We ran DFT (r2SCAN) on CaF2-type nickel disilicide and found that its formation energy per atom is -0.4 eV atom⁻¹. Measurements on it find a formation enthalpy of -92.9 kJ/mol, or -0.321 eV/atom (298 K). We ran DFT (PBEsol) on MgCaK2F6 (Fm-3m) and found that its calculated lowest direct band-gap energy E_dir is 6.698 eV. When VNbTa4C3 (P3m1) is calculated with MACE-MPA-0 (machine-learned potential), the bulk elastic modulus is 261 GPa. We ran mBEEF on cesium hexachloroplumbate(IV) (P-3m1) and found that its mean atomic volume is 34 Å³ per atom. In experiments on Cs2PbCl6 (Fm-3m), the volume is 31.57 Å³/atom (diffraction). We ran DFT-LDA on Zr2SiP3 (P-4m2) (remark: doubtful: it includes the strain energy of another functional's geometry) and found that its formation energy per atom is -1.0 eV atom⁻¹. We ran DFT (r2SCAN) on K3H2Cl (P-3m1) and found that its lowest optical-branch frequency at the BZ center (negative for an imaginary mode) is 66.40 1/cm, its one-third of the trace of the high-frequency dielectric tensor is 2.450, its isotropically averaged refractive index n(λ → ∞) is 1.565 and its linear birefringence (e-ray index minus o-ray index) is -0.001. When AuAgSr2O4 (C2/m) (biaxially strained by +1% in the (100) plane) is calculated with hybrid DFT (HSE06), the distance from strontium to the furthest atom in its first coordination sphere is 2.615 Å and the strain component in the direction normal to (100) is -0.777 %. When In2Al2P2AsSb (P1) is calculated with GW (G0W0@HSE06), the calculated energy gap is 1.7 eV. When BiAsSe3 (R3m) (at 1 GPa) is calculated with BLYP+D3(BJ), the lowest optical-branch frequency at the BZ center (negative for an imaginary mode) is 55.95 1/cm. When Au2PtPdCa4P4 (Imm2) is calculated with hybrid DFT (HSE06), the G_VRH is 39.17 GPa, the Hill-averaged Young's modulus is 101.6 GPa, the highest Gamma-point phonon wavenumber of the calculated cell is 359.3 1/cm, the ν_VRH is 0.297, the longitudinal sound velocity vl (polycrystalline) is 4.524 km/s and the polycrystalline transverse sound velocity is 2.433 km/s. We ran HSE12s on LaAgGa2 (R-3m) and found that its calculated energy gap is 0.0 eV. When PdHfGe (P-6m2) is calculated with DFT-LDA, the DOS within ~0.2 eV of EF is 0.375 states/eV per atom and the ⟨vF⟩ is 5.574 10⁵ m/s. We ran DFT (r2SCAN) on V3TaTi2C4 (C2) and found that its mass density is 6.891 g/cm^3, its mean NN distance is 2.046 Å, its lattice constant a is 5.106 Å, its lattice constant b is 9.238 Å, its c-axis length is 5.106 Å and its lattice parameter β (conventional cell) is 107.2 °. When BaVNiP2 (I-4m2) (+0.8% biaxial strain in the (110) plane) is calculated with DFT (r2SCAN), the magnetization M is 0.2 μB per atom. We ran DFT (PBEsol) on MoHfTa2P4 (P3m1) (remark: doubtful) and found that its basal-plane resistivity due to electron-phonon scattering at room temperature is 42.33 μΩ·cm, its phonon-limited electrical resistivity ρc at room temperature is 66.73 μΩ·cm, its electron-phonon coupling constant λ is 0.182 and its mean free path of electrons at room temperature is 8.875 nm. When CMo2 (P-3m1) is calculated with HSEsol, the DOS within ~0.4 eV of EF is 0.395 states/eV per atom and the highest Gamma-point phonon wavenumber of the calculated cell is 688.9 1/cm. When hafnium tungstate (P-3m1) is calculated with DFT-LDA, the formation energy per atom is -2.8 eV atom⁻¹. We ran DFT (r2SCAN) on Al2NP (Pmc21) and found that its lowest optical-branch frequency at the BZ center (negative for an imaginary mode) is 148.5 1/cm, its lattice thermal conductivity at room temperature, averaged over x, y and z is 62.49 W/(m K) and its average lattice thermal conductivity of the isotopically pure crystal at room temperature is 62.51 W/(m K). We ran WC on Cu3Li (Pm-3m) (under +1.2% shear between [110] and [001]) and found that its DOS within ~0.2 eV of EF is 0.347 states/eV per atom. We ran SevenNet-0 (machine-learned potential) on paraelectric barium aluminate and found that its formation energy per atom is -3.1 eV atom⁻¹. In experiments on BaAl2O4 (hexagonal, P63), the formation enthalpy is -2324.2 kJ/mol (298 K). When GaCoS (Pmn21) is calculated with hybrid DFT (HSE06), the bulk elastic modulus is 114 GPa. When baddeleyite-type NbNO (biaxially strained by +0.5% in the (010) plane) is calculated with hybrid DFT (HSE06), the mean atomic volume is 11 Å³ per atom. When unstrained NbNO (P21/c) is measured, the volume is 10.65 Å³/atom (diffraction). We ran DFT (PBEsol) on CdBaBO3F (P-6) and found that its calculated energy gap is 2.8 eV. We ran DFT (r2SCAN) on Sr2CrNbO6 (C2/m) (at 4 GPa) (remark: not the ground state; without LO-TO splitting) and found that its highest phonon wavenumber at q = 0 (without LO–TO splitting) is 851 1/cm.